Computed values

Calculations on the (101̄0) surface plane of Pd-Ni compound PdNi [R3̄m] (slab thickness = 3.9 Å) with PET-OMat-S (machine-learned potential) yield a surface energy γ of 1.7 J/m2.
Calculations on the cobalt monogermanide (110) surface [Pm3̄m] (slab thickness = 12.2 Å) with AM05 yield a net magnetization of 0.2 μB per atom.
Calculations on a free-standing 2D crystal of hafnium zirconium sulfide Hf₄ZrS₁₀ [C2/m] (N = 2 layers) with r2SCAN+rVV10 yield an ionization energy of 6.7 eV.
With SCAN, we obtain for MgCo2S4 [Fd-3m] an atomic volume of 17 Å3/atom.
Calculations on Hg₃ZnSe₂TeS [Pm] with r2SCAN meta-GGA (remark: doubtful: it includes the strain energy of another functional's geometry) yield an E_f of -0.3 eV atom⁻¹.
With MEAM (force field), we obtain for the (111) surface plane of Pt-Al compound Pt₃Al [Pm3̄m] (slab thickness = 8.9 Å) a surface energy γ of 1.8 J/m2.
With DFT (PBEsol), we obtain for oxygen substituting for nitrogen (ON) (site 3 of 4) in trigermanium tetranitride [P31c] (1/16 substitution) a substitution energy E_sub of -0.4 eV.
With PET-OMat-S (machine-learned potential), we obtain for the (110) surface of Cu2InAl3 [Fmm2] (4.4 Å film) a surface energy γ of 0.9 J/m2.
With DFT (PBEsol), we obtain for the neutral molybdenum vacancy (VMo) in beta-molybdenum diboride [R3̄m] (24-atom simulation cell, Mo-rich chemical potentials) an E_f of 3.7 eV.
Calculations on oxygen substituting for nitrogen (ON) in Ti₂CN [R3̄m] (1/7 substitution) with DFT (PBEsol) yield an a-axis lattice constant of 3.002 Å, a cell parameter along the c axis of 14.78 Å, a mean distance between the dopant and its 6 nearest neighbours of 2.183 Å and a volumetric strain based on volume per atom of 0.252 %.
With PBE+D3(BJ), we obtain for a free-standing 2D crystal of tetradymite-type Bi₂Se₂Te (N = 2 layers) a theoretical lowest direct bandgap of 0.728 eV. In the lab, bulk Bi2Se2Te (alloy, R-3m) shows a band gap of 0.25 eV (ARPES at 10-80 K).
With r2SCAN+D4, we obtain for a neutral Ga vacancy (site 4 of 4) in NaLiGa8 [C2/m] (30-atom cell, from the pure elements) an E_f of 0.9 eV.
Calculations on a neutral sulfur-on-molybdenum antisite defect (SMo) (site 4 of 4) in Mo₄SSeTe₆ [P3m1] (calculated in a cell of 36 atoms) with DFT-LDA yield a theoretical HOMO-LUMO gap of 0.000 eV.
Calculations on a sheet of Sn3SeS2O3 with PET-OMat-S (machine-learned potential) yield a ΔE_mix vs. isostructural 2D Sn₃Se₄S₂ and 2D Sn₃S₂O₄ of 36.84 meV atom⁻¹.
With WC, we obtain for a free-standing 2D crystal of tantalum disulphide [R3̄m] (N = 5 layers) a D(EF) of 0.465 states/eV per atom.
Calculations on the yttrium aluminum arsenide Y₂Al₃As₂ [C2/m] with PET-MAD-S 1.6 (machine-learned potential) yield a bulk modulus K of 76 GPa.